Computed values

At the rVV10 level, γ-cuprous bromide (remark: without LO-TO splitting) shows a highest zone-center phonon frequency of 122 cm⁻¹. When it is measured, the highest zone-centre phonon is 138 cm⁻¹ (single crystal, 80 K, Raman).